Simulation summary

formula	symmetry	case	lab value	functional	result
tetragonal AlB3N4	P-4m2	-	-	r2SCAN meta-GGA	calculated smallest valence-to-conduction band gap at the same k-point 4.016 eV
trigonal GaAl2NP2	P3m1	under biaxial strain of -0.75% in the (0001) plane	-	rSCAN	calculated Eg 0.53 eV
WTaN2	P3m1	on the lattice of WMoN2	-	r2SCAN meta-GGA	(ρλ)_ab 9.028 10⁻¹⁶ Ω m²; ρλ along the c-axis 13.17 10⁻¹⁶ Ω m²
cubic Cs2LiBiCl6	Fm-3m	-	-	r2SCAN meta-GGA	mass density 3.884 g/cm^3; average distance from each atom to its closest neighbor 2.831 Å; unit-cell edge length a 10.59 Å; mean distance d_avg of the 6 nearest atoms from the Li site 2.587 Å
Na2HgO2	I4/mmm	at 7.5 GPa	-	r2SCAN meta-GGA	calculated Eg 1.71 eV
cubic titanium dichloride	Fm-3m	-	-	PET-OMat-S (machine-learned potential)	lowest q = 0 optical phonon frequency ν_opt (minus sign if imaginary) 206.4 cm-1
half-Heusler TiPtSn	F-43m	-	volume 19.48 Å³/atom (diffraction)	DFT-LDA	V/N 18.9 Å^3/atom
tetragonal ZrRuPtSi2	I-4m2	-	-	SevenNet-0 (machine-learned potential)	lowest q = 0 optical phonon frequency ν_opt (minus sign if imaginary) 78.47 cm-1
cubic ScAl3N4	Pm-3m	-	-	DFT-LDA	V/N 9.0 Å^3/atom
tetragonal TiAlN2	P-4m2	-	-	DFT (PBE)	V/N 11.5 Å^3/atom
tetragonal tantalum diarsenide	I4/mmm	-	-	DFT (PBEsol)	stiffness matrix element C13 89.71 GPa; stiffness matrix element C33 284.6 GPa; stiffness matrix element C44 77.01 GPa; direction-averaged Drude plasma frequency 8.287 eV; ab-plane unscreened plasma frequency 8.400 eV; intraband plasma energy for polarisation parallel to the c axis 8.058 eV
rhombohedral potassium hexafluoroaurate	R-3m	-	-	HSE06@PBE	calculated smallest valence-to-conduction band gap at the same k-point 4.488 eV
cubic zinc sulfide	F-43m	at the lattice parameters of ZnSe	unstrained ZnS (zincblende, F-43m): band gap 3.66 eV (300 K, direct)	HSE06 hybrid DFT	calculated smallest valence-to-conduction band gap at the same k-point 2.746 eV
TiAl3	Cmmm	-	-	DFT (PBEsol)	N(E) within ~0.2 eV of EF 0.548 states/eV per atom; average Fermi velocity 4.463 10⁵ m/s; direction-averaged Drude plasma frequency 5.318 eV; (ρλ)_avg over directions 11.27 10⁻¹⁶ Ω m²
orthorhombic cadmium sulfide	Cmc21	-	CdS (P63mc): band gap 2.5 eV (298 K)	HSE06@PBE	calculated Eg 2.11 eV
hexagonal MgZnO2	P-6m2	under biaxial strain of -1% in the (0001) plane	MgZnO2 (alloy, P63mc): band gap 4.5 eV (film)	GW (G₀W₀@PBE)	calculated Eg 3.13 eV